DFT results

We ran PBE on CuSeS(100) (Pca2₁, No. 29) (6.0 Å thin film) and found that its mean distance to the nearest neighbour is 2.289 Å, its distance between the film's outermost nuclei is 4.356 Å and its shortest distance between two atoms is 2.244 Å. We ran HSE06@PBE on CuPt-ordered GaAlAs₂(112̄0) (R3m, No. 160) (12.0 Å thin film) and found that its electron affinity is 3.94 eV. We ran PBE on NaSi₂(001) (P4₁32, No. 213) (6.4 Å thin film) (remark: doubtful: it includes the strain energy of another functional's geometry) and found that its surface energy is 0.53 J/m2. When Cd₃CoSe₂S₂ (Amm2, No. 38) is calculated with PET-OMat-S (machine-learned potential), the formation energy is -0.44 eV/atom. In experiments on CrBr3 (R-3), the ordered moment is 2.83 μB (rhombohedral BiI3 type, for Cr, polarized neutron diffraction). We ran LDA on CrBr3 (R-3) and found that its largest spin moment on one atom is 2.774 μB. We ran r²SCAN on a neutral O vacancy in WO3 (Pm-3m) (32-atom cell) (remark: doubtful: the moment doesn't fit the electron count, so bands are partly filled on this k-mesh) and found that its net spin moment of the cell is 0.665 μB and its largest spin moment on one atom is 0.147 μB. We ran PBEsol on the (11-20) surface of TiTaCN (R3m) (6.1 Å film) (remark: doubtful) and found that its density of states within about 0.2 eV of the Fermi level is 0.427 states/eV per atom. When silicon on the aluminum site (site 2 of 2) in GaAl₂N₃ (P3m1, No. 156) (1 of 8 replaced) is calculated with PBE (remark: doubtful), the net spin moment of the cell is 0.180 μB and the largest spin moment on one atom is 0.005 μB. We ran PBE+D3(BJ) on a sheet of Sn3S2Se3Te (Cm) (2 layers) and found that its cleavage energy is 0.35 J/m2. We ran SevenNet-l3i5 (machine-learned potential) on HfNb₂TiC₄ (C2/m, No. 12) and found that its volume is 11.4 Å³/atom. When a neutral missing lithium atom (site 1 of 2) in Li₂TaNbO₆ (R3, No. 146) (40 atoms per supercell) is calculated with PBEsol, the net spin moment of the cell is 0.999 μB and the largest spin moment on one atom is 0.082 μB. We ran r²SCAN on W₂MoSi₆(100) (Fmmm, No. 69) (4.6 Å thin film) and found that its density of states within about 0.2 eV of the Fermi level is 0.476 states/eV per atom. When molybdenum tetraboride (Immm, No. 71) is calculated with PBE, the volume is 8.5 Å³/atom. When a neutral missing magnesium atom in MgCdZnO₃ (Cm, No. 8) (biaxially strained by +1% in the (112̄0) plane, supercell of 24 atoms, pure-element chemical potentials) is calculated with LDA (remark: doubtful: it includes the strain energy of another functional's geometry), the formation energy is 7.49 eV. We ran PET-MAD-S 1.6 (machine-learned potential) on Ga₂BSbP₂ (P1, No. 1) and found that its formation energy is -0.18 eV/atom. We ran PET-OMAD-S (machine-learned potential) on sulfur on the phosphorus site in ZB indium monophosphide (1 of 16 replaced) and found that its substitution energy is -0.62 eV. We ran RPBE on lanthanum on the strontium site in strontium titanium trioxide (P4/mmm, No. 123) ((001)-oriented, in-plane biaxial strain of +1%, 1 of 6 sites doped) (remark: doubtful: it includes the strain energy of another functional's geometry) and found that its substitution energy is -0.92 eV. When YSc₂Al₂N₅ (C2/m, No. 12) is calculated with PBE, the lattice constant a is 10.38 Å, the lattice constant b is 3.113 Å, the lattice constant c is 7.732 Å, the density is 4.549 g/cm³, the mean distance to the nearest neighbour is 2.143 Å and the mean distance from Y to its 6 nearest neighbours is 2.338 Å. We ran PBEsol on Ge₃CSi₁₂ (I4̄m2, No. 119) and found that its computed band gap is 0.00 eV. We ran WC on a neutral indium antisite on the antimony site (site 2 of 5) in In₃Al₃AsSb₅ (Pm, No. 6) (relative to the pure elements, supercell of 24 atoms) (remark: doubtful: it includes the strain energy of another functional's geometry) and found that its formation energy is 1.20 eV. We ran PET-OMAD-S (machine-learned potential) on LuScPt₂Bi₂ (R3m, No. 160) and found that its bulk modulus is 100 GPa. We ran PBEsol+D3(BJ) on an atomically thin sheet of In₂Ga₂Se₃Te (Pm, No. 6) (layer count 2) and found that its cleavage energy is 0.50 J/m2. When a neutral Pd vacancy in Pd2Si (I4/mmm) (under +1.5% of biaxial strain in the (001) plane, 24-atom cell, Si-rich) is calculated with PET-OMat-S (machine-learned potential), the formation energy is 0.93 eV. When a sheet of C (R-3m) (4 layers) is calculated with LDA (remark: doubtful; without LO-TO splitting), the highest zone-center phonon frequency is 1616 cm-1.